DFT results

We ran HSE06 on the (100) surface of LiSrBi [P4/nmm] (7.2 Å film) and found that its calculated smallest direct gap is 0.921 eV. When BiKSSe [R3m] is calculated with rMS-RPBEl, the calculated smallest direct gap is 1.886 eV. We ran BEEF-vdW on Cu$_2$GeMgSe$_4$ [I$\bar{4}$2m] and found that its calculated smallest direct gap is 0.277 eV. In experiments on bulk ZnSe (zincblende, F-43m), the band gap is 2.7 eV (298 K). We ran HSEsol on the (100) surface of ZnSe (zinc selenide) [P4$_2$/mnm] (10.3 Å film) and found that its calculated smallest direct gap is 2.817 eV. When the (010) surface of RbK4F5 [C2/m] (7.6 Å film) is calculated with LDA, the calculated smallest direct gap is 4.640 eV. We ran HISS on the (10$\bar{1}$0) surface of Po$_3$Ra$_2$Sr [P$\bar{3}$m1] (4.4 Å film) and found that its calculated smallest direct gap is 0.773 eV. We ran HSE06 on the (100) surface of BaRb$_2$Se$_4$Sn$_2$ [C2/m] (8.1 Å film) and found that its calculated smallest direct gap is 2.157 eV. In experiments on bulk ZrTiO4 (alloy, Pbcn), the band gap is 3.65 eV (diffuse reflectance at room temperature). We ran GW (G0W0 from r2SCAN) on the (100) surface of ZrTiO4 [P-421m] (7.1 Å film) and found that its calculated smallest direct gap is 5.176 eV.